First-principles data

Compound; Symmetry; System; Theory; Remark; Cell volume per atom [A^3/atom]; expt.
C5H7N11O6; P-1; at 4 GPa; r2SCAN+D3(BJ); -; 8.4; C5H7N11O6 (P-1) at ambient pressure: volume = 9.97 Å³/atom (150 K, diffraction)
C8H10N2O6; P1; -2.4% uniaxial strain along [100]; PET-MAD-S 1.6+D3(BJ) (machine-learned potential); -; 9.0; unstrained C8H10N2O6 (P1): volume = 9.63 Å³/atom (293 K, diffraction)
Mg3Sc2Co2; C2/m, no. 12; -2.4% [001] uniaxial strain; r2SCAN; -; 18.2; -
RuAl5; P-3m1, no. 164; -; PBEsol; -; 15.4; -
Tl3AsS3; R3m, no. 160; (0001) in-plane biaxial strain of +1.6%; SevenNet-0 (machine-learned potential); doubtful: it relaxed to a cell whose proportions differ from the given one's by over 8%; 29.9; unstrained Tl3AsS3 (R3m): volume = 26.41 Å³/atom (diffraction)
W3S2Se4; P3m1, no. 156; -; HSE06+D3; -; 20.0; -
RbKCuP; P2_1/m, no. 11; -; r2SCAN; -; 27.6; -
Sc3CoIn; P6_3/mmc, no. 194; -2.4% [1-100] uniaxial strain; PBEsol; -; 20.1; -
YLuFe2In4; Amm2; -; r2SCAN; -; 21.3; -
A15 V3Pd; Pm-3n, no. 223; +1.5% [111] uniaxial strain; r2SCAN+D3(BJ)+SOC; -; 13.5; unstrained V3Pd (Pm-3n): volume = 14.07 Å³/atom (diffraction)
Pd4NiAgSn2; Pmmm, no. 47; -; PBEsol; -; 15.5; -
MgZnIn2; R-3m, no. 166; -; PBEsol; -; 21.5; -
Cu4AgAl; C2/m, no. 12; -; HSE06; -; 13.4; -
Cr3Ge; Fm-3m; -0.5% biaxial strain in the (111) plane; PBEsol; -; 11.8; -
UPdAs2; P4/nmm; -; PET-OMat-S (machine-learned potential); -; 19.0; -
Mg2GeO4 (magnesium orthogermanate); Fd-3m, no. 227; P = 7.5 GPa; r2SCAN; -; 9.6; Mg2GeO4 (Fd-3m) at ambient pressure: volume = 10.01 Å³/atom (diffraction)
Ti2V2Cu3; P3m1; -; HISS; -; 13.6; -
Be2Cd2Se3Te; C2, no. 5; -; r2SCAN; -; 23.6; -
TlCoCl3 (thallium cobalt trichloride); P6_3/mmc, no. 194; parallel magnetic moments; r2SCAN; -; 24.4; -
Pt2Al3; P6_3/mmc, no. 194; P = 9 GPa; r2SCAN-L; -; 16.1; -
SrCaNI; P-6m2, no. 187; P3m1-ordered, unlike-pair fraction 100%; PET-OMat-S (machine-learned potential); -; 25.3; -
VRh; Cmmm, no. 65; -; MACE-MPA-0 (machine-learned potential); -; 13.6; VRh (P4/mmm): volume = 13.58 Å³/atom (diffraction)
C2H12F6N2Si (methylammonium hexafluorosilicate); C2/c, no. 15; P = 3 GPa; r2SCAN+rVV10; -; 7.4; -
NiPt; Amm2, no. 38; +0.5% [001] uniaxial strain; PBEsol; -; 13.0; -
Ti3Mo2Al; P4/mmm, no. 123; P = 8 GPa; PBEsol; -; 14.9; -
ZrNi2Si2; I4/mmm, no. 139; (100) in-plane biaxial strain of +1%; PBEsol; -; 13.5; unstrained ZrNi2Si2 (I4/mmm): volume = 13.61 Å³/atom (diffraction)
In5PAs4; Imm2, no. 44; (100) in-plane biaxial strain of +0.75%; r2SCAN; -; 28.2; -
Mn2N; P-31m; spins up-up-down; PBEsol; -; 9.2; -
MoNi4; I4/m; -2% biaxial strain in the (110) plane; PBEsol; -; 11.0; unstrained MoNi4 (I4/m): volume = 11.66 Å³/atom (diffraction)
C18H14N2S4; P2_1/c, no. 14; (100) in-plane biaxial strain of -0.5%; r2SCAN+D3(BJ); -; 10.9; unstrained C18H14N2S4 (P21/c): volume = 11.28 Å³/atom (295 K, diffraction)
KLaFeCl6; P312, no. 149; -; PBEsol; -; 29.9; -
Zr3AlN; Cmcm, no. 63; (010) in-plane biaxial strain of +0.8%; PBEsol; -; 17.2; -